Simulation summary

When SiO2 (P42/mnm) is measured, the optical gap is 8.75 eV (single crystal, 290 K, optical absorption threshold).
Task: estimate the DFT-HSE06 result for SiO₂ (space group I4/mmm, No. 139).
Answer: computed minimum vertical gap between the valence and conduction bands 7.52 eV

Task: estimate the DFT-HSE06 result for BaBeH₂F₂ (space group Pnma, No. 62).
Answer: computed minimum vertical gap between the valence and conduction bands 5.45 eV

Q: What does r2SCAN+U+rVV10 give for Co₂TaSbO₆ (space group P3̄, No. 147)?
A: The computed minimum vertical gap between the valence and conduction bands is 2.73 eV.

Q: What does DFT-r2SCAN give for CuMg₂AlTe₄ (space group I4̄, No. 82)?
A: The computed minimum vertical gap between the valence and conduction bands is 2.05 eV.

Task: estimate the DFT-r2SCAN result for Ba₂CdAs₂ (space group Pmmn, No. 59).
Answer: computed minimum vertical gap between the valence and conduction bands 0.73 eV

Q: What does DFT-HSE06 give for MoRe₂As₇ (space group Cmce, No. 64)?
A: The computed minimum vertical gap between the valence and conduction bands is 1.49 eV.

Q: What does r2SCAN+rVV10 give for Zn3Se2S (space group Imm2)?
A: The computed minimum vertical gap between the valence and conduction bands is 2.07 eV.

Task: estimate the HSEsol result for Cu₃GaP₂ (space group I4̄2d, No. 122).
Answer: computed minimum vertical gap between the valence and conduction bands 0.50 eV, computed band gap including spin-orbit coupling 0.07 eV, mass density 6.22 g/cm3 and E_hull (compound itself excluded from the hull) 121 meV per atom

Q: What does r2SCAN+rVV10 give for Cs₇Ca₂H₁₁ (space group I4/mmm, No. 139)?
A: The computed minimum vertical gap between the valence and conduction bands is 2.78 eV.

Q: What does r2SCAN+rVV10 give for HgCdBe₃Se₅ (space group P2₁, No. 4)?
A: The computed minimum vertical gap between the valence and conduction bands is 2.14 eV.

Q: What does DFT-HSE06 give for Ca3ZnO4 (space group P2/m)?
A: The computed minimum vertical gap between the valence and conduction bands is 4.36 eV.

Task: estimate the r2SCAN+rVV10 result for Cu₂Cd₂Zn₅GeS₁₀ (space group C2, No. 5).
Answer: computed minimum vertical gap between the valence and conduction bands 1.18 eV

Q: What does r2SCAN+rVV10 give for Nb₄Se₉I₄ (space group P4/nmm, No. 129)?
A: The computed minimum vertical gap between the valence and conduction bands is 0.58 eV.

As measured, Hf3N4 (I-43d) has a band gap of 1.8 eV (cubic (c-Hf3N4)) and a density of 13.06 g/cm³ (cubic (c-Hf3N4)).
Q: What does DFT-HSE06 give for Th3P4-type Hf₃N₄?
A: The computed minimum vertical gap between the valence and conduction bands is 1.95 eV, the computed band gap including spin-orbit coupling is 1.83 eV, the mass density is 13.08 g/cm3 and the E_hull (compound itself excluded from the hull) is 84 meV per atom.

Q: What does DFT-HSE06 give for LiCa₃ErO₅ (space group Cc, No. 9) (remark: 4f levels left out)?
A: The computed minimum vertical gap between the valence and conduction bands is 5.73 eV.

Task: estimate the DFT-HSE06 result for HfTi2Sn3B2O9N2 (space group P3).
Answer: computed minimum vertical gap between the valence and conduction bands 2.87 eV and computed band gap including spin-orbit coupling 2.44 eV

Task: estimate the HSE06+D3 result for Au₄Sb₄P₈IF₄₇ (space group P1, No. 1).
Answer: computed minimum vertical gap between the valence and conduction bands 4.82 eV and mass density 3.92 g/cm3

Task: estimate the DFT-HSE06 result for Bi₄In₂S₉ (space group P3̄c1, No. 165).
Answer: computed minimum vertical gap between the valence and conduction bands 1.26 eV

Task: estimate the DFT-HSE06 result for In₄Al₂S₉ (space group P2₁, No. 4).
Answer: computed minimum vertical gap between the valence and conduction bands 3.19 eV

Task: estimate the DFT-HSE06 result for LaLuTiO₅ (space group P2₁/c, No. 14).
Answer: computed minimum vertical gap between the valence and conduction bands 5.48 eV, mass density 6.44 g/cm3 and E_hull (compound itself excluded from the hull) 68 meV per atom

Q: What does r2SCAN+rVV10 give for Ba4SnAs4 (space group P42/nmc)?
A: The computed minimum vertical gap between the valence and conduction bands is 0.49 eV.

Q: What does DFT-HSE06 give for SrPdSn₂O₆ (space group Cmmm, No. 65)?
A: The computed minimum vertical gap between the valence and conduction bands is 2.92 eV.

As measured, NaF (Fm-3m) has an optical gap of 10.6 eV (lowest absorption peak).
Q: What does r2SCAN+rVV10 give for NaF (space group Pm3̄m, No. 221)?
A: The computed minimum vertical gap between the valence and conduction bands is 7.46 eV.

Q: What does DFT-HSE06 give for MgBeSi₂P₄ (space group I4̄, No. 82)?
A: The computed minimum vertical gap between the valence and conduction bands is 1.97 eV.